formula & space group & system & functional & remark & result & measured \\
\hline
tetragonal Ca$_2$HfO$_4$ & I4/mmm & - & r2SCAN & - & formation energy from the elements -3.47 eV/atom & - \\
tetragonal sodium lanthanum titanate (NaLaTi$_2$O$_6$) & P4/mmm & +1% biaxial strain in the (100) plane & PBEsol & doubtful & hole eff. mass (directional harmonic avg.) 1.212 mₑ & - \\
cubic TiIrCuIn & F$\bar{4}$3m & - & r2SCAN & - & a 6.289 Å; D$_{calc}$ 11.18 g/cm3; mean nearest-neighbor separation 2.723 Å; shortest Cu nearest-neighbour distance 2.723 Å; maximum first-shell Cu–neighbour separation r$_{max}$ 2.723 Å & - \\
CoAg2Cu3 & P3m1 & - & r2SCAN & - & formation energy from the elements 0.21 eV/atom & - \\
hexagonal LaAg$_3$Al$_2$ & P6/mmm & - & PBEsol & - & average volume per atom 19.7 Å³/atom & volume = 20.21 Å³/atom (diffraction) \\
In2Al5As4P3 & R3m & - & HSE06 & doubtful: it includes the strain energy of another functional's geometry & formation energy from the elements -0.55 eV/atom & - \\
HfSn2ZrSe8 & P3m1 & - & rev-vdW-DF2 & - & CBM effective mass 0.41 mₑ & - \\
PbLaFeSnO6 & Pc & - & CAM-B3LYP & not the ground state & largest atomic spin magnetic moment 4.182 μ_B & - \\
In3PtAu2 & P4/mmm & on the lattice of Mg3PtAu2 & PBEsol & - & N(E) within ~0.2 eV of E$_F$ 0.264 states/eV per atom & - \\
tetragonal LuScRh$_2$Te$_2$ & P$\bar{4}$m2 & - & PET-OMat-S (machine-learned potential) & - & elastic constant C$_{44}$ 58.02 GPa; Poisson's ratio (Voigt–Reuss–Hill average) 0.287; v$_L$ (polycrystal) 4.574 km s⁻¹; S-wave velocity of the polycrystalline material 2.502 km s⁻¹; Debye characteristic temperature from elastic data 298.4 K & - \\
tetragonal W$_5$Mn$_3$ & I4/mmm & - & PBEsol & doubtful & calculated band gap 0.00 eV & - \\
trigonal Pb$_5$SnS$_5$Te & P3m1 & -1.5% biaxial strain in the (0001) plane, other dimensions held & r2SCAN+rVV10 & - & mean nearest-neighbor separation 2.865 Å; shortest Sn nearest-neighbour distance 3.003 Å; maximum first-shell Sn–neighbour separation r$_{max}$ 3.115 Å & - \\
tetragonal Mn$_2$Fe$_3$Co$_5$ & P4/mmm & at 12 GPa & PBEsol & - & a 2.391 Å; length of lattice vector c 17.05 Å; D$_{calc}$ 9.746 g/cm3; mean nearest-neighbor separation 2.385 Å; shortest Co nearest-neighbour distance 2.377 Å; maximum first-shell Co–neighbour separation r$_{max}$ 2.426 Å & - \\
Ba2AlNbO6 & Fm-3m & - & HSE06 & doubtful & CBM effective mass 0.97 mₑ & - \\
tetragonal VHfS$_4$ & I$\bar{4}$ & - & PET-OMat-S (machine-learned potential) & - & elastic constant C$_{44}$ 7.15 GPa; Poisson's ratio (Voigt–Reuss–Hill average) 0.191; v$_L$ (polycrystal) 2.206 km s⁻¹; S-wave velocity of the polycrystalline material 1.363 km s⁻¹; Debye characteristic temperature from elastic data 147.0 K & - \\
orthorhombic BaGa$_2$B$_2$O$_7$ & Cmcm & -3% biaxial strain in the (001) plane & MACE-MPA-0 (machine-learned potential) & - & strain-induced change in total energy 15.00 meV/atom; average in-plane stress (σ$_{xx}$ + σ$_{yy}$)/2 (tensile > 0) -6.335 GPa & - \\
cubic MnCoPtAl & F$\bar{4}$3m & +1% biaxial strain in the (110) plane, other dimensions held & PBEsol & - & mean nearest-neighbor separation 2.567 Å; shortest Al nearest-neighbour distance 2.566 Å; maximum first-shell Al–neighbour separation r$_{max}$ 2.588 Å & - \\
MgZn4Se2Te3 & R3m & +1% uniaxial strain along [11-20] & PBEsol & - & average volume per atom 26.7 Å³/atom & - \\
trigonal TaW$_2$CN$_2$ & P3m1 & - & PBEsol & - & N(E) within ~0.2 eV of E$_F$ 0.325 states/eV per atom & - \\
monoclinic RhRu$_4$Ni$_3$ & P2/m & - & PBEsol & - & compression modulus 289 GPa & - \\
AlTaNi2 & P4/mmm & - & HSE06 & - & compression modulus 198 GPa & - \\
orthorhombic Ba$_6$HfTi$_3$O$_{14}$ & Amm2 & on the lattice of Ba6HfZr3O14 & PBEsol & doubtful & hole eff. mass (directional harmonic avg.) 5.124 mₑ & - \\
orthorhombic Ti$_3$Ag$_3$Au & Cmmm & - & MACE-MPA-0 (machine-learned potential) & - & compression modulus 122 GPa & - \\
hexagonal PuRu$_2$ & P6$_3$/mmc & - & r2SCAN & doubtful & formation energy from the elements -0.26 eV/atom & - \\
orthorhombic Zr$_2$MnIr$_2$NiAl$_2$ & Fmm2 & - & MACE-MPA-0 (machine-learned potential) & - & compression modulus 157 GPa & - \\
trigonal CsNa$_2$Cl$_3$ & P$\bar{3}$m1 & - & LDA & - & hole eff. mass (directional harmonic avg.) 1.096 mₑ; arithmetic mean of the Voigt and Reuss shear moduli 13.03 GPa; VRH-averaged elastic modulus E 33.59 GPa; elastic constant C$_{11}$ 38.41 GPa; elastic constant C$_{12}$ 15.25 GPa & - \\
triclinic C$_7$H$_5$NS$_5$ & P$\bar{1}$ & -0.5% uniaxial strain along [100] & HISS & - & calculated lowest direct bandgap 2.146 eV & - \\
rhombohedral GaAl$_6$Sb$_4$As$_3$ & R3m & +3% biaxial strain in the (0001) plane, other dimensions held & PBEsol & - & strain-induced change in total energy 19.86 meV/atom; average in-plane stress (σ$_{xx}$ + σ$_{yy}$)/2 (tensile > 0) 3.788 GPa & - \\
rhombohedral Pt$_2$RuAl$_4$ & R3m & - & PBEsol & doubtful: the average over energy may be far from the value at the Fermi level itself, and can even change the other way & N(E) within ~0.2 eV of E$_F$ 0.580 states/eV per atom & - \\
orthorhombic LaCoSi$_2$ & Cmcm & - & HSE06 & - & calculated band gap 0.00 eV & - \\
LaYO3 & Imma & - & r2SCAN & - & hole eff. mass (directional harmonic avg.) 1.121 mₑ & - \\
rhombohedral Ti$_7$W$_6$ & R$\bar{3}$m & - & SevenNet-l3i5 (machine-learned potential) & - & average volume per atom 17.5 Å³/atom & - \\